Computed values

compound; space group; experimental value; functional; V/N [Å³/atom]
TaHfSiGe; Pm, no. 6; -; MACE-MPA-0 (machine-learned potential); 16.7
thortveitite-type indium digermanate; C2/m, no. 12; volume 12.73 Å³/atom (300 K, diffraction); DFT-r2SCAN; 13.0